Computed values

Formula  Symmetry  Case  Method  Volume [Å³ per atom]  observed
MgSnO2  Imma  Imma-ordered  PET-MAD-S 1.6 (machine-learned potential)  17.9  -
ilmenite-type magnesium metastannate  -  (0001) plane strained biaxially by -1.5%  rigid-ion Morse (force field)  11.2  -
MoP  P-6m2  -1% biaxial strain in the (10-10) plane  vdW-DF-cx  14.2  unstrained MoP (P-6m2): volume 14.35 Å³/atom (diffraction)
Bi2Te  P-3m1  -  DFT (PBE)  35.5  -